Computed values

Experiment gives ZnMoO4 (P-1) a volume of 14.27 Å³/atom (diffraction). Within r2SCAN, monoclinic ZnMoO4 in C2/c, no. 15 is found to have an average volume per atom of 11.4 Å³/atom.